Calculated properties

C6H4N2O4 [P21/c], at 1.5 GPa; HSE06+D3; volume: 10 Å³/atom [lab value: C6H4N2O4 (P21/c) at ambient pressure: volume 10.37 Å³/atom (90 K, diffraction)]
dimanganese boride [I4/mcm, No. 140], at 4 GPa; PBEsol; volume: 8 Å³/atom [lab value: Mn2B (I4/mcm) at ambient pressure: volume 9.29 Å³/atom (diffraction)]
C10H24Cu2N4O8 [P-1, No. 2], at 0.5 GPa; r2SCAN+D4 (remark: not the ground state); volume: 8 Å³/atom [lab value: C10H24Cu2N4O8 (P-1) at ambient pressure: volume 8.57 Å³/atom (123 K, diffraction)]
HfZr [P-6m2], +3% biaxial strain in the (0001) plane; PBEsol; volume: 23 Å³/atom
HfNbTaTiC4 [P-1, No. 2], (100) biaxial strain, ε = -1.6%; PBEsol; volume: 11 Å³/atom
Ti2TaIr [P4/mmm, No. 123]; PBEsol; volume: 16 Å³/atom
Pt3ZnPbSb [P1, No. 1]; PBEsol; volume: 19 Å³/atom
FeIr2Al4 [I4/mmm, No. 139]; BEEF-vdW; volume: 15 Å³/atom